lithium zinc nitride (LiZnN) [F-43m] by WC => volume 9.7 Å³/atom; vs observed: volume 9.67 Å³/atom (diffraction)
ScInGaN3 [P3m1], +2.25% isotropic strain within the (0001) plane by GW (G0W0@LDA) => computed band gap 2.23 eV
hexagonal hafnium diboride, P = 7.5 GPa by r²SCAN => phonon-limited resistivity at 300 K 4.5 μΩ cm; vs observed: HfB2 (hexagonal, P6/mmm) at ambient pressure: resistivity 9 μΩ cm
epsilon-iron monosilicide, P = 16 GPa by PET-OMAD-S (machine-learned potential) => volume 10.0 Å³/atom
Hf2Ga [I4/mcm] by LDA => volume 18.7 Å³/atom; vs observed: volume 19.74 Å³/atom (diffraction)
indium nitride (InN), -1.6% isotropic strain within the (0001) plane by rSCAN => energy relative to the unstrained cell 7.174 meV/atom, mean in-plane stress, positive in tension -4.617 GPa
rock-salt lead telluride, +1.5% isotropic strain within the (001) plane by GFN1-xTB (tight binding) => energy relative to the unstrained cell 12.49 meV/atom, mean in-plane stress, positive in tension 4.220 GPa
ZrCu2Zn [Fm-3m] by PET-OMAD-S (machine-learned potential) => shear modulus (Hill average) 33.92 GPa, Young's modulus (Hill average) 93.47 GPa, elastic constant C11 154.1 GPa, elastic constant C12 114.0 GPa, elastic constant C44 48.18 GPa, Poisson's ratio (Hill average) 0.378
ordered CaTe0.25S0.75 [Pm-3m] by PBEsol => volume 24.8 Å³/atom
niningerite (magnesium sulfide), uniaxially strained by +3% along [110], zero transverse strain by HSE06@PBE => computed smallest direct gap 4.534 eV
NiAs-type IrSn, (0001) biaxial strain, ε_∥ = +1.6%, ε_⊥ = 0 by r²SCAN => computed band gap 0.00 eV
BeO [P42/mnm], +2.25% shear strain between [100] and [001] by r²SCAN => energy relative to the unstrained cell 1.568 meV/atom, shear stress 3.117 GPa
clausthalite (lead selenide) by LDA+SOC => computed smallest direct gap 0.329 eV; vs observed: smallest direct gap 0.29 eV (rocksalt, 300 K, direct)
ordered Zr0.25Ti0.75C [Pm-3m] by PBEsol => longitudinal speed of sound in a polycrystal 9.492 km/s, transverse speed of sound in a polycrystal 5.758 km/s, elastic Debye temperature 859.9 K
delafossite copper gallium oxide [R-3m], P = 5 GPa by PET-OMAD-S (machine-learned potential) => volume 10.6 Å³/atom; vs observed: CuGaO2 (R-3m) at ambient pressure: volume 11.32 Å³/atom (diffraction)
Ti2CO [R-3m], constrained to the Ti2CN lattice by r²SCAN => density of states within about 0.2 eV of the Fermi level 0.397 states/eV per atom, mean Fermi velocity 4.913 10⁵ m/s, Drude plasma energy (mean over directions) 5.825 eV, Drude plasma energy (in the basal plane) 6.676 eV, Drude plasma energy (along c) 3.558 eV, resistivity times mean free path, ρλ (mean over directions) 8.876 10⁻¹⁶ Ω m²
LiPt [P-6m2] by BLYP => volume 14.6 Å³/atom; vs observed: volume 13.62 Å³/atom (diffraction)
aluminum nitride (AlN), +1% isotropic strain within the (0001) plane by HSE06 => computed band gap 5.27 eV; vs observed: unstrained AlN (hexagonal, P63mc): band gap 6.0 eV
Li2PdH2 [I4/mmm] by PBEsol => phonon-limited resistivity at 300 K 10.8 μΩ cm
villiaumite (sodium fluoride), +1% isotropic strain within the (001) plane by GW (G0W0@PBE) => computed band gap 10.46 eV; vs observed: unstrained NaF (Fm-3m): optical gap 10.6 eV (lowest absorption peak)
SrGaSiH [P3m1], +2.4% isotropic strain within the (0001) plane by PET-OMat-S (machine-learned potential) => energy relative to the unstrained cell 9.765 meV/atom, mean in-plane stress, positive in tension 3.284 GPa
Y2InN3 [P-3m1] by PBEsol => density 6.778 g/cm³, mean distance to the nearest neighbour 2.383 Å, lattice constant a 3.416 Å, lattice constant c 8.114 Å, mean distance from the Y site to its 6 nearest neighbours 2.401 Å
layered lithium cobalt oxide [R-3m], -0.75% isotropic strain within the (0001) plane by PBEsol => strain normal to the (0001) plane 0.516 %
LiAgGe [P63/mmc] by PBEsol => lowest optical phonon at the zone centre (negative if imaginary) 32.01 cm⁻¹, resistivity from phonons at 300 K (in the basal plane) 23.61 μΩ cm, resistivity from phonons at 300 K (along c) 17.94 μΩ cm, electron-phonon coupling constant λ 0.780, electrons' mean free path at 300 K 5.986 nm